Experimentally, HfRh (Pm-3m) has a formation enthalpy of -0.9929 eV/atom (experimental value quoted from Topor and Kleppa).
Q: What does r2SCAN give for HfRh in Pm-3m?
A: The E_form is -0.90 eV/atom.

When VSi2 (P6222) is measured, the formation enthalpy is -125.52 kJ/mol (298 K).
Task: estimate the r2SCAN result for C40 VSi2.
Answer: E_form -0.47 eV/atom